Calculated properties

MnCoLa₂O₆ [Fm-3m] by PET-OMat-S (machine-learned potential) => atomic volume 11.6 A^3/atom
Sc2V2PtCu [P4/mmm], at 4 GPa by PBEsol => atomic volume 15.5 A^3/atom
SnHf₃O₈ [Pmm2] by PBEsol => atomic volume 11.0 A^3/atom
orthorhombic ZnGeN2 [Pna21], +1.5% biaxial strain in the (001) plane by PBEsol => atomic volume 11.6 A^3/atom [expt.: unstrained ZnGeN2 (Pna21): volume 11.40 Å³/atom (diffraction)]
AlInNSb [P3m1] by PBEsol => atomic volume 21.4 A^3/atom
Ni₂CoRuSi₈ [P2/m], (001)-plane biaxial strain: -2.4% by PET-OMat-S (machine-learned potential) => atomic volume 13.5 A^3/atom
Mg3ZnS4 [R-3m] by PBEsol => atomic volume 17.0 A^3/atom
ordered Cd₀.₅Zn₀.₅Te [R3m] by MACE-MPA-0 (machine-learned potential) => atomic volume 33.2 A^3/atom
MgB₂H₈ [P4₂nm], (100)-plane biaxial strain: -0.5% by MACE-MPA-0 (machine-learned potential) => atomic volume 9.0 A^3/atom
PtGe₃Se₃Te [P4/mmm], +1% strain applied along the [110] axis by r2SCAN => atomic volume 21.6 A^3/atom
BiAlNi₃ [P-6m2] by LDA => atomic volume 14.7 A^3/atom
Ge₃C [P6₃mc], (0001)-plane biaxial strain: +2.25% by PBE => atomic volume 18.5 A^3/atom
ordered CdSe₀.₅Te₀.₅ [R3m] by AM05 => atomic volume 31.7 A^3/atom
SrZrO2Se [P4/mmm] by PBE => atomic volume 19.4 A^3/atom
AlGa₂P₃ [P3m1] by LDA => atomic volume 19.8 A^3/atom
Mn6GaGe [P4/mmm] by PBE => atomic volume 12.2 A^3/atom
NbWRu2O8 [P2/m], +1.6% biaxial strain in the (100) plane by PBE => atomic volume 11.4 A^3/atom
alpha-GaN by WC => atomic volume 11.5 A^3/atom [expt.: volume 11.52 Å³/atom (diffraction)]
CaIn2Al2 [Imm2] by SevenNet-l3i5 (machine-learned potential) => atomic volume 24.7 A^3/atom
InAl2BSb4 [R3m] by r²SCAN+D3(BJ)-ATM => atomic volume 27.7 A^3/atom
ordered Cs₀.₅Rb₀.₅Cl₀.₇₅Br₀.₂₅ [P4mm] by PBE+D4 => atomic volume 35.2 A^3/atom
Sn3S2Se [P-3m1] by PBEsol => atomic volume 24.5 A^3/atom
MoNb₃O₆ [R3] by r2SCAN => atomic volume 11.3 A^3/atom
ordered CoGa₀.₅Al₀.₅ [P4/mmm], +3% strain applied along the [110] axis by PBE => atomic volume 12.0 A^3/atom
Sn₃SiGe₅C₉ [P31m], (0001)-plane biaxial strain: +1% by SevenNet-0 (machine-learned potential) => atomic volume 13.7 A^3/atom
diamond-cubic Si, under 8 GPa by PBE+D3(BJ) => atomic volume 18.5 A^3/atom [expt.: Si (Fd-3m) at ambient pressure: volume 20.02 Å³/atom (diffraction)]
PtNa₂ [P6₃/mmc] by PBE => atomic volume 21.6 A^3/atom
GaAl3PAs3 [Pm] by PET-OMAD-S (machine-learned potential) => atomic volume 22.2 A^3/atom
WSeS [Cm] by PET-OMAD-S+D3(BJ) (machine-learned potential) => atomic volume 17.7 A^3/atom
ZnMgAsCl [P3m1], under 3 GPa by PET-MAD-S 1.6 (machine-learned potential) => atomic volume 22.3 A^3/atom
ordered Sc₀.₅In₀.₅N [R-3m] by r2SCAN => atomic volume 12.0 A^3/atom
Ga₂CaAs₂ [R-3m], -1% strain applied along the [11-20] axis by PBE => atomic volume 23.6 A^3/atom